DFT results

alpha-gallium, [010] axis strained uniaxially by +2.4% by MACE-MPA-0 (machine-learned potential) → volume 20.3 Å³/atom; vs lab value: unstrained Ga (Cmce): volume 19.59 Å³/atom (diffraction)
monoclinic ordered Sn0.5Si0.5O2 in P2, (100) biaxial strain, ε = +0.8% by HSE06 hybrid DFT → calculated band gap 4.00 eV
tetragonal Ga2InP3 in I-4m2, ε = -3.6% along [100], all other strain components zero by MACE-MPA-0 (machine-learned potential) → energy relative to the unstrained cell 13.01 meV/atom, uniaxial stress, positive in tension -5.185 GPa
CdI2-type magnesium bromide in P-3m1 by GW (G₀W₀@PBE) → calculated smallest direct gap 6.436 eV; vs lab value: band gap 8.2 eV
monoclinic HfS8Ti2Zr in Pm by DFT (PBE) (remark: doubtful) → hole mass (harmonic mean over directions) 0.512 m_e
monoclinic CoGe4Pt3 in Pm, (001) biaxial strain, ε = +2.25% by DFT (PBEsol) → calculated band gap 0.00 eV
tetragonal AlGaN3Sc in I4mm, ε = +3% along [110], all other strain components zero by DFT (PBE) → calculated smallest direct gap 0.888 eV
W3MoS4Se4 in Pm, +1.5% uniaxial strain along [010] by DFT (PBE) → hole mass (harmonic mean over directions) 0.749 m_e
orthorhombic Hf2MoSi8Zr in C222, with the lattice vectors of ZrTi2MoSi8 by RPBE → density of states within about 0.4 eV of the Fermi level 0.281 states/eV per atom
rhombohedral Co2Ni2Pd in R-3m, pressurized to 10 GPa by DFT (PBEsol) → net magnetic moment 1.02 μB/atom
Ag12Sn3Sb in Pmm2, +1.5% uniaxial strain along [100] by DFT (PBEsol) → volume 18.3 Å³/atom
tetragonal BiPb in P4/mmm, (110) biaxial strain, ε = -2% by DFT (PBE) → volume 32.1 Å³/atom
rhombohedral AlBi2FeO6 in R3, ε = -1.5% along [0001], all other strain components zero by MACE-MPA-0 (machine-learned potential) (remark: not the ground state) → energy relative to the unstrained cell 1.454 meV/atom, uniaxial stress, positive in tension -2.510 GPa
trigonal Cd2PSbSr in P3m1 by MACE-MPA-0 (machine-learned potential) → formation energy -0.53 eV/atom
rhombohedral NiRuSi4 in R-3m by DFT (PBEsol) → density of states within about 0.2 eV of the Fermi level 0.349 states/eV per atom, shear modulus (Hill average) 40.71 GPa, Young's modulus (Hill average) 112.9 GPa, elastic constant C11 211.8 GPa, elastic constant C12 134.6 GPa, elastic constant C13 137.5 GPa
WC-type NbN in P-6m2, -0.8% biaxial strain in the (0001) plane by MACE-MPA-0 (machine-learned potential) → energy relative to the unstrained cell 3.411 meV/atom, mean in-plane stress, positive in tension -6.342 GPa